* tetragonal AsMgOY in #129: GGA-PBEsol average volume per atom 18.0 Å^3/atom
* MgCa in Pm-3m: MS-B86bl (remark: doubtful) average vF 5.920 10⁵ m/s
* tetragonal Pb2SSe in #123, [001]–[110] shear strain: +1.5%: LDA total energy per atom referenced to zero strain 0.382 meV/atom, shear stress τ 0.316 GPa
* hexagonal AlAuNb in #194: r²SCAN compression modulus 170 GPa
* Pd in Fm-3m, +1.5% biaxial strain in the (111) plane: AM05 average volume per atom 14.7 Å^3/atom [measured: unstrained Pd (Fm-3m): volume 14.71 Å³/atom (diffraction)]
* Pd2Ge in P63/mmc: GGA-PBEsol average volume per atom 14.6 Å^3/atom
* tetragonal Fe2MnPdPt2 in #99: GGA-PBEsol (remark: not the ground state; without LO-TO splitting) maximum zone-center phonon frequency (no LO-TO splitting) 261 cm-1
* AsS in Cmc21, at 4.5 GPa: r2SCAN+D3(BJ) a-axis lattice constant 11.27 Å, b-axis length 4.463 Å, lattice parameter c 8.937 Å, crystallographic density Dx 4.741 g/cm3, ⟨dNN⟩ 2.354 Å [measured: AsS (realgar, P21/c) at ambient pressure: density 3.477 g/cm³]
* trigonal BeSe2Te4Zn5 in #156: PET-MAD-S 1.6 (machine-learned potential) (remark: without LO-TO splitting) maximum zone-center phonon frequency (no LO-TO splitting) 461 cm-1
* hexagonal Ag3Gd3GeSi2 in #189: HSE total magnetic moment per atom 2.35 μB/atom
* tetragonal CrIr4 in #87: PBEsol+DMFT largest local d moment surviving at long times in the paramagnet 0.703 μ_B, maximum instantaneous local moment of a d shell 2.156 μ_B, quasiparticle mass renormalization 1.294
* monoclinic Co2GeSiTi2 in #6, Pm-type order, 58% pairs of dissimilar atoms: PET-OMat-S (machine-learned potential) enthalpy of formation -0.72 eV per atom
* monoclinic AgBi2HfTe4 in #10, P = 2 GPa: optB88-vdW electronic density of states near the Fermi level (within about 0.2 eV) 0.826 states/eV per atom
* trigonal S6Se2VW3 in #156, P = 4 GPa: r2SCAN+D3(BJ)-ATM electronic density of states near the Fermi level (within about 0.4 eV) 0.092 states/eV per atom, electron spin polarization in an energy window around EF -49.55 %, max. atomic spin moment ms 0.831 μ_B
* SnZn2SeS2 in C2/m: HSEsol+SOC calculated minimum direct band gap 0.793 eV
* N in P21, at 1 GPa: rev-vdW-DF2 calculated bandgap 6.68 eV [measured: N2 (Pa-3): optical gap 8.5 eV (film, 6 K, VUV absorption)]
* hexagonal AuMgZr in #189: HSE frequency of the lowest Γ-point optical mode (negative values denote imaginary frequencies) 75.27 cm-1
* rhombohedral CGeSi8 in #160: HSE calculated bandgap 0.00 eV
* tetragonal NiO6Sr2W in #87, +2% axial strain along [001] at fixed cross-section: mBJ hole conductivity effective mass (directional harmonic mean) 0.830 mₑ, max. atomic spin moment ms 1.808 μ_B [measured: unstrained NiO6Sr2W (tetragonal B-site ordered double perovskite, I4/m): ordered moment 1.9 μB (for Ni, 1.5 K, neutron powder diffraction)]
* tetragonal MnNPb2Sb in #123, keeping the Pb2CaNSb lattice: r²SCAN electronic density of states near the Fermi level (within about 0.2 eV) 0.259 states/eV per atom, electron spin polarization in an energy window around EF -48.44 %, max. atomic spin moment ms 4.464 μ_B
* monoclinic Cd4Se2Te3Zn in #8: mBEEF (remark: doubtful: it includes the strain energy of another functional's geometry) enthalpy of formation -0.58 eV per atom
* monoclinic Pb2S3 in #14, P = 0.5 GPa: HSE calculated bandgap 0.45 eV
* tetragonal Al3Co3Ta2 in #99: GGA-PBEsol calculated bandgap 0.00 eV
* tetragonal AsBaRu in #129: HSE06+D3(BJ) average volume per atom 26.5 Å^3/atom
* tetragonal Al2LuPt2 in #129: WC calculated bandgap 0.00 eV
* tetragonal AgFe2Ga3 in #123, (110)-layered antiferromagnetic order: PBEsol+SOC total magnetic moment per atom 0.00 μB/atom
* tetragonal CSe2 in #136, 3 GPa, relaxed from the P41212 structure: GAM (remark: doubtful: it includes the strain energy of another functional's geometry) enthalpy relative to the P42/mnm phase -5.20 meV/atom
* orthorhombic CaNb2O6Sr in #31: HSE electronic density of states near the Fermi level (within about 0.4 eV) 0.230 states/eV per atom
* monoclinic As2Ca3PS3Y3 in #8: HSE calculated bandgap 1.07 eV
* tetragonal CuP4Pd3Sr2 in #115, -1.5% equibiaxial strain in (001): r²SCAN a-axis lattice constant 4.218 Å, lattice parameter c 9.923 Å, crystallographic density Dx 6.414 g/cm3, ⟨dNN⟩ 2.599 Å, distance from phosphorus to the closest atom in its first coordination shell 2.416 Å, maximum distance from P to its first-shell neighbors 2.481 Å
* orthorhombic O4Pb3 in #55, +0.5% uniaxial deformation along [100]: HSE calculated minimum direct band gap 2.642 eV, hole conductivity effective mass (directional harmonic mean) 0.695 mₑ
* tetragonal S2W3 in #139, keeping the Nb3S2 lattice: optB88-vdW electronic density of states near the Fermi level (within about 0.2 eV) 0.888 states/eV per atom